Pt2Y (Fd-3m) by GGA-PBE => Poisson's ratio νH in the Hill approximation 0.299, longitudinal sound velocity vl (polycrystalline) 4.420 km s⁻¹, transverse elastic wave velocity in the polycrystal 2.368 km s⁻¹, θD^el 295.6 K
RuO2 (ruthenium dioxide) (Pa-3, No. 205) by GGA-PBEsol => Poisson's ratio νH in the Hill approximation 0.279, longitudinal sound velocity vl (polycrystalline) 8.190 km s⁻¹, transverse elastic wave velocity in the polycrystal 4.532 km s⁻¹, θD^el 714.5 K; vs observed: RuO2 (P42/mnm): Debye temperature = 587 K (single crystal, calorimetric, T^3 term of specific heat)
zinc-blende aluminum phosphide (F-43m, No. 216), on the lattice of GaP by r2SCAN+D4 => Poisson's ratio νH in the Hill approximation 0.276, longitudinal sound velocity vl (polycrystalline) 8.362 km s⁻¹, transverse elastic wave velocity in the polycrystal 4.653 km s⁻¹, θD^el 568.5 K; vs observed: unstrained AlP (F-43m): Debye temperature = 687 K (300 K)
gray tin (tin) by r2SCAN meta-GGA => Poisson's ratio νH in the Hill approximation 0.254, Vickers hardness (empirical model) 3.826 GPa, longitudinal sound velocity vl (polycrystalline) 3.712 km s⁻¹, transverse elastic wave velocity in the polycrystal 2.132 km s⁻¹, θD^el 214.8 K; vs observed: Debye temperature = 210 K (gray, calorimetric, low-temperature limit); Sn (I41/amd): Vickers hardness = 5 kgf/mm², longitudinal speed of sound = 3.3 km/s (isotropic), transverse speed of sound = 1.67 km/s (298 K); Sn (tetragonal, I41/amd): Poisson's ratio = 0.33 (298 K)
zinc-blende Si0.5Ge0.5 by GGA-PBEsol => Poisson's ratio νH in the Hill approximation 0.213, Vickers hardness (empirical model) 8.673 GPa, longitudinal sound velocity vl (polycrystalline) 6.328 km s⁻¹, transverse elastic wave velocity in the polycrystal 3.822 km s⁻¹, θD^el 454.0 K
B20 NiSi (P213) by BLYP => Poisson's ratio νH in the Hill approximation 0.421, longitudinal sound velocity vl (polycrystalline) 5.576 km s⁻¹, transverse elastic wave velocity in the polycrystal 2.056 km s⁻¹, θD^el 302.1 K; vs observed: NiSi (Pnma): Debye temperature = 497 K (single crystal, calorimetric, T^3 term of the low-temperature specific heat)
ordered Cd0.75Zn0.25Se (P-43m, No. 215) by GGA-PBEsol => Poisson's ratio νH in the Hill approximation 0.354, longitudinal sound velocity vl (polycrystalline) 3.756 km s⁻¹, transverse elastic wave velocity in the polycrystal 1.784 km s⁻¹, θD^el 200.2 K
rock-salt ScAs (Fm-3m) by GGA-PBE => Poisson's ratio νH in the Hill approximation 0.241, longitudinal sound velocity vl (polycrystalline) 5.718 km s⁻¹, transverse elastic wave velocity in the polycrystal 3.340 km s⁻¹, θD^el 401.8 K
rock-salt lead sulfide by GGA-PBE => Poisson's ratio νH in the Hill approximation 0.262, longitudinal sound velocity vl (polycrystalline) 3.616 km s⁻¹, transverse elastic wave velocity in the polycrystal 2.054 km s⁻¹, θD^el 226.8 K; vs observed: Poisson's ratio = 0.28 (rock salt, ultrasonic sound velocity), longitudinal speed of sound = 3450 m/s (300 K, ultrasonic pulse-echo), transverse speed of sound = 1900 m/s (300 K, ultrasonic pulse-echo), Debye temperature = 227 K (cubic, single crystal)
L12-ordered Au3Cu by GGA-PBEsol => Poisson's ratio νH in the Hill approximation 0.401, longitudinal sound velocity vl (polycrystalline) 3.587 km s⁻¹, transverse elastic wave velocity in the polycrystal 1.459 km s⁻¹, θD^el 195.3 K
NiZrF6 (Fm-3m) by r2SCAN+rVV10 => Poisson's ratio νH in the Hill approximation 0.319, longitudinal sound velocity vl (polycrystalline) 6.580 km s⁻¹, transverse elastic wave velocity in the polycrystal 3.390 km s⁻¹, θD^el 449.9 K
AlSb (F-43m), on the lattice of GaSb by DFT-LDA => Poisson's ratio νH in the Hill approximation 0.277, longitudinal sound velocity vl (polycrystalline) 4.867 km s⁻¹, transverse elastic wave velocity in the polycrystal 2.704 km s⁻¹, θD^el 296.1 K; vs observed: unstrained AlSb (F-43m): longitudinal speed of sound = 4.85 km/s (298 K), transverse speed of sound = 2.84 km/s, Debye temperature = 292 K; unstrained AlSb (zincblende, F-43m): Poisson's ratio = 0.33
diamond-cubic germanium (Fd-3m, No. 227) by DFT-LDA => Poisson's ratio νH in the Hill approximation 0.220, Vickers hardness (empirical model) 7.588 GPa, longitudinal sound velocity vl (polycrystalline) 5.093 km s⁻¹, transverse elastic wave velocity in the polycrystal 3.050 km s⁻¹, θD^el 356.8 K; vs observed: Poisson's ratio = 0.278 (close to -s12/s11, cube-axis value), microindentation hardness = 7.644 GPa, longitudinal speed of sound = 5400 m/s, transverse speed of sound = 3.1 km/s (293 K), Debye temperature = 370 K (diamond structure, approximate value)
RuCoAl2 (Fm-3m, No. 225) by GGA-PBEsol => Poisson's ratio νH in the Hill approximation 0.258, longitudinal sound velocity vl (polycrystalline) 7.090 km s⁻¹, transverse elastic wave velocity in the polycrystal 4.047 km s⁻¹, θD^el 580.5 K
cubic lead hafnate, started as Pm-3m by GGA-PBE => Poisson's ratio νH in the Hill approximation 0.279, longitudinal sound velocity vl (polycrystalline) 5.312 km s⁻¹, transverse elastic wave velocity in the polycrystal 2.942 km s⁻¹, θD^el 400.3 K
sphalerite-type cadmium selenide by DFT-LDA => Poisson's ratio νH in the Hill approximation 0.395, longitudinal sound velocity vl (polycrystalline) 3.606 km s⁻¹, transverse elastic wave velocity in the polycrystal 1.505 km s⁻¹, θD^el 169.2 K; vs observed: CdSe (P63mc): Poisson's ratio = 0.37, longitudinal speed of sound = 3.68 km/s (polycrystal, 295 K, ultrasonic pulse-echo), transverse speed of sound = 1.59 km/s, Debye temperature = 181.7 K (at 0 K)
rock-salt HfN (Fm-3m) by GGA-PBE => Poisson's ratio νH in the Hill approximation 0.257, longitudinal sound velocity vl (polycrystalline) 5.897 km s⁻¹, transverse elastic wave velocity in the polycrystal 3.374 km s⁻¹, θD^el 491.3 K; vs observed: Poisson's ratio = 0.25 (cubic), Debye temperature = 421 K (B1, calorimetric, computed per mole of metal atoms, not per mole of all atoms, low-temperature specific heat)
rock-salt indium nitride, on the lattice of ZrN by GGA-PBEsol => Poisson's ratio νH in the Hill approximation 0.270, longitudinal sound velocity vl (polycrystalline) 6.761 km s⁻¹, transverse elastic wave velocity in the polycrystal 3.797 km s⁻¹, θD^el 551.0 K; vs observed: unstrained InN (P63mc): Debye temperature = 660 K (calorimetric, fit over narrow temperature range, heat capacity Debye fit)
CsLiWO4 (cesium lithium tungstate) (F-43m, No. 216) by AM05 => Poisson's ratio νH in the Hill approximation 0.390, longitudinal sound velocity vl (polycrystalline) 3.414 km s⁻¹, transverse elastic wave velocity in the polycrystal 1.453 km s⁻¹, θD^el 175.8 K
cubic magnesium stannide by DFT-LDA => Poisson's ratio νH in the Hill approximation 0.230, longitudinal sound velocity vl (polycrystalline) 4.836 km s⁻¹, transverse elastic wave velocity in the polycrystal 2.864 km s⁻¹, θD^el 324.5 K; vs observed: Debye temperature = 340 K (from elastic constants, from measured elastic constants)
Sr2Si (distrontium silicide) (Fm-3m, No. 225), on the lattice of Ca2Si by BLYP+D3(BJ) => Poisson's ratio νH in the Hill approximation 0.400, longitudinal sound velocity vl (polycrystalline) 4.592 km s⁻¹, transverse elastic wave velocity in the polycrystal 1.875 km s⁻¹, θD^el 206.1 K
diamond cubic Si (Fd-3m) by DFT-LDA => Poisson's ratio νH in the Hill approximation 0.223, Vickers hardness (empirical model) 9.940 GPa, longitudinal sound velocity vl (polycrystalline) 8.799 km s⁻¹, transverse elastic wave velocity in the polycrystal 5.255 km s⁻¹, θD^el 642.6 K; vs observed: Poisson's ratio = 0.22 (298 K), Knoop hardness = 1150 kgf/mm², or 11.28 GPa (cubic, 298 K), longitudinal speed of sound = 8433 m/s (diamond structure), transverse speed of sound = 5.33 km/s, Debye temperature = 645 K (diamond, 300 K)
ZB gallium arsenide by RPBE+D3 => Poisson's ratio νH in the Hill approximation 0.245, Vickers hardness (empirical model) 6.124 GPa, longitudinal sound velocity vl (polycrystalline) 4.863 km s⁻¹, transverse elastic wave velocity in the polycrystal 2.825 km s⁻¹, θD^el 325.2 K; vs observed: Poisson's ratio = 0.29 (sphalerite), Vickers hardness = 7.5 GPa (sphalerite, 50 g load), longitudinal speed of sound = 5.24 km/s, transverse speed of sound = 3.35 km/s (300 K), Debye temperature = 340 K (zincblende)
ZrCd2 (Fd-3m, No. 227), on the lattice of ZrZn2 by GGA-PBEsol => Poisson's ratio νH in the Hill approximation 0.340, longitudinal sound velocity vl (polycrystalline) 6.274 km s⁻¹, transverse elastic wave velocity in the polycrystal 3.091 km s⁻¹, θD^el 409.1 K
cubic perovskite SrTaO3 (Pm-3m, No. 221) by GGA-PBE => Poisson's ratio νH in the Hill approximation 0.309, longitudinal sound velocity vl (polycrystalline) 6.101 km s⁻¹, transverse elastic wave velocity in the polycrystal 3.207 km s⁻¹, θD^el 449.4 K
C15 ZrZn2 (Fd-3m) by RPBE => Poisson's ratio νH in the Hill approximation 0.252, longitudinal sound velocity vl (polycrystalline) 5.103 km s⁻¹, transverse elastic wave velocity in the polycrystal 2.939 km s⁻¹, θD^el 375.9 K; vs observed: Debye temperature = 327 K (cubic Laves phase, MgCu2 type, polycrystal, calorimetric, at 0 K, zero field)
L12 TiPd3 (Pm-3m) by GGA-PBE => Poisson's ratio νH in the Hill approximation 0.291, longitudinal sound velocity vl (polycrystalline) 5.422 km s⁻¹, transverse elastic wave velocity in the polycrystal 2.944 km s⁻¹, θD^el 395.7 K
B1 calcium oxide by GGA-PBE => Poisson's ratio νH in the Hill approximation 0.215, longitudinal sound velocity vl (polycrystalline) 7.889 km s⁻¹, transverse elastic wave velocity in the polycrystal 4.750 km s⁻¹, θD^el 646.4 K; vs observed: Poisson's ratio = 0.21 (polycrystal, 298 K), longitudinal speed of sound = 8.155 km/s (rock salt, 298 K, Hill average of single-crystal constants, ultrasonic pulse), transverse speed of sound = 4.905 km/s (300 K, isotropic average from elastic moduli), Debye temperature = 670 K (298 K, from elastic constants)
Nb3Si (Pm-3n), on the lattice of Mo3Si by GGA-PBE => Poisson's ratio νH in the Hill approximation 0.308, longitudinal sound velocity vl (polycrystalline) 7.348 km s⁻¹, transverse elastic wave velocity in the polycrystal 3.871 km s⁻¹, θD^el 525.3 K; vs observed: unstrained Nb3Si (A15, Pm-3n): Debye temperature = 310 K
vacancy-ordered double perovskite Rb2ZrCl6 (Fm-3m) by BLYP => Poisson's ratio νH in the Hill approximation 0.291, longitudinal sound velocity vl (polycrystalline) 2.616 km s⁻¹, transverse elastic wave velocity in the polycrystal 1.420 km s⁻¹, θD^el 146.5 K
PbTiO3 (lead titanate) (Pm-3m, No. 221), at 5 GPa by GGA-PBEsol => Poisson's ratio νH in the Hill approximation 0.285, longitudinal sound velocity vl (polycrystalline) 6.434 km s⁻¹, transverse elastic wave velocity in the polycrystal 3.527 km s⁻¹, θD^el 515.1 K; vs observed: PbTiO3 (perovskite, P4mm) at ambient pressure: Poisson's ratio = 0.2 (ceramic, approximate); PbTiO3 (P4mm) at ambient pressure: Debye temperature = 337 K (polycrystal, calorimetric, specific heat)
rock-salt scandium nitride, on the lattice of HfN by GGA-PBEsol => Poisson's ratio νH in the Hill approximation 0.187, longitudinal sound velocity vl (polycrystalline) 9.839 km s⁻¹, transverse elastic wave velocity in the polycrystal 6.106 km s⁻¹, θD^el 892.6 K; vs observed: unstrained ScN (Fm-3m): Debye temperature = 721 K